With HSE06, we obtain for scandium orthotantalate [I-4m2] a calculated band gap of 4.11 eV.
Calculations on TiPtAl2 [Fm-3m] (+1% uniaxial deformation along [110]) with AM05 yield a density of states within about 0.2 eV of the Fermi level of 0.852 states/eV per atom, a mean Fermi velocity of 2.461 10⁵ m/s, a spin polarisation near the Fermi level of 45.43 % and a largest spin moment on one atom of 1.272 μB.
Calculations on tetragonal monostrontium ruthenate [I4/mcm] with PBE yield a lattice constant a of 5.562 Å, a lattice constant c of 8.033 Å, a density of 6.327 g/cm³ and a mean distance to the nearest neighbour of 2.115 Å. Experiment gives SrRuO3 (orthorhombic, Pnma) a density of 6.484 g/cm³.
Calculations on ZnIrP2 [R3m] with PET-OMat-S (machine-learned potential) (remark: without LO-TO splitting) yield a highest zone-center phonon of 370 cm⁻¹.
With PET-OMAD-S (machine-learned potential), we obtain for Ta2Nb2VN5 [C2/m] a shear modulus (Hill average) of 116.2 GPa, a Young's modulus (Hill average) of 309.0 GPa, a Poisson's ratio (Hill average) of 0.329, a longitudinal speed of sound in a polycrystal of 6.459 km/s, a transverse speed of sound in a polycrystal of 3.259 km/s and an elastic Debye temperature of 502.5 K.
With PET-OMat-S (machine-learned potential), we obtain for BaYbPBr [R3m] (-1.2% uniaxial deformation along [0001]) (remark: doubtful: it relaxed to a cell whose proportions differ from the given one's by over 8%) a volume of 29.2 Å³ per atom.
With PBEsol, we obtain for MgTiO3 [C2/m] a formation energy of -2.94 eV per atom. Experimentally, MgTiO3 (R-3) has a formation enthalpy of -1571.1 kJ/mol, or -3.2567 eV/atom (298 K).
With r2SCAN, we obtain for LaIrGe3 [I4mm] (in the unit cell of LaIrSi3) a density of states within about 0.2 eV of the Fermi level of 0.265 states/eV per atom.
With PBE, we obtain for MgSn2O3 [P3m1] a density of 4.855 g/cm³, a mean distance to the nearest neighbour of 2.133 Å, a lattice constant a of 3.355 Å, a lattice constant c of 10.87 Å and a mean distance from the Sn site to its 4 nearest neighbours of 2.442 Å.
With r2SCAN+rVV10, we obtain for copper monoxide [Cmce] (+1.2% isotropic strain within the (001) plane) a lattice constant a of 3.954 Å, a lattice constant b of 5.259 Å, a lattice constant c of 7.774 Å, a density of 6.538 g/cm³, a mean distance to the nearest neighbour of 1.947 Å and a shortest distance from O to its first shell of neighbours of 1.947 Å. In the lab, unstrained CuO (C2/c) shows a density of 6.45 g/cm³ (298 K).
Calculations on La2ScFeO6 [R-3] with PBEsol yield a largest spin moment on one atom of 0.919 μB.
Calculations on Ta3NbO10 [Pmm2] with PBE yield an electron effective mass of 0.59 electron masses.
Calculations on Ti2ZrMoC4 [C2/m] (-1.5% isotropic strain within the (001) plane) with r2SCAN yield a volume of 10.6 Å³ per atom.
Calculations on NiAuIn [P63/mmc] with RPBE yield a volume of 18.0 Å³ per atom.
Calculations on ScGaAl2N4 [Pm] (+3% isotropic strain within the (010) plane) with PET-MAD-S 1.6 (machine-learned potential) yield an energy relative to the unstrained cell of 22.86 meV/atom and a mean in-plane stress, positive in tension of 10.39 GPa.
With r2SCAN, we obtain for Ge2ZrTiO8 [P2] (-1.5% isotropic strain within the (001) plane) (remark: doubtful) a hole mass (harmonic mean over directions) of 3.534 m_e.
Calculations on zinc-blende cadmium(II) selenide [F-43m] with LDA yield a bulk modulus of 58 GPa. In the lab, CdSe (wurtzite, P63mc) shows a bulk modulus of 53 GPa.
Calculations on gallium mononitride ((11-20)-plane biaxial strain: +2.4%, cell clamped out of plane) with PBEsol (remark: doubtful) yield a mean in-plane stress, positive in tension of 9.712 GPa.
Calculations on Eu3CdO4 [Pm-3m] with PBE yield a density of 8.202 g/cm³, a mean distance to the nearest neighbour of 2.520 Å, a lattice constant a of 5.040 Å and a mean distance from the Cd site to its 6 nearest neighbours of 2.520 Å.
With PBE, we obtain for NbHfSiGe [Pmmm] a density of states within about 0.2 eV of the Fermi level of 0.568 states/eV per atom and a mean Fermi velocity of 5.258 10⁵ m/s.
With PBE, we obtain for TaRuRhCo [Pmmm] a lattice constant a of 3.775 Å, a lattice constant b of 3.819 Å, a lattice constant c of 3.860 Å, a density of 13.25 g/cm³, a mean distance to the nearest neighbour of 2.685 Å and a shortest distance from Ta to its first shell of neighbours of 2.685 Å.
With PBEsol, we obtain for Sn5Ge3 [P-43m] ((001)-plane biaxial strain: +2.4%, cell clamped out of plane) a mean distance to the nearest neighbour of 2.724 Å, a shortest distance from Sn to its first shell of neighbours of 2.710 Å and a longest distance from Sn to its first shell of neighbours of 2.821 Å.
Calculations on WSSe [P-3m1] (+1% isotropic strain within the (0001) plane) with PET-MAD-S 1.6+D3(BJ) (machine-learned potential) yield an energy relative to the unstrained cell of 3.305 meV/atom and a mean in-plane stress, positive in tension of 2.716 GPa.
With PBEsol, we obtain for a two-dimensional structure of ScGe2SbS5 (remark: doubtful) an electron affinity of 4.47 eV.